{"formula": "GeIr4Mn", "sg": "P-3m1, No. 164", "xc": "DFT (r2SCAN)", "bulk modulus [GPa]": 272}
{"formula": "Ti2V5Ga", "sg": "Fm-3m", "xc": "DFT (r2SCAN)", "remark": "the magnetic order is undecided", "net spin moment [μB/atom]": 0.16}
{"formula": "Mn4NbSbSnTi", "sg": "P4/mmm, No. 123", "case": "(112) slab", "xc": "DFT (r2SCAN)", "specific surface energy [J m⁻²]": 1.22}
{"formula": "beta-diiron trioxide", "xc": "r2SCAN+U", "bulk modulus [GPa]": 202, "experimental value": "Fe2O3 (corundum type, R-3c): bulk modulus = 219 GPa (single crystal, 300 K, single-crystal X-ray diffraction)"}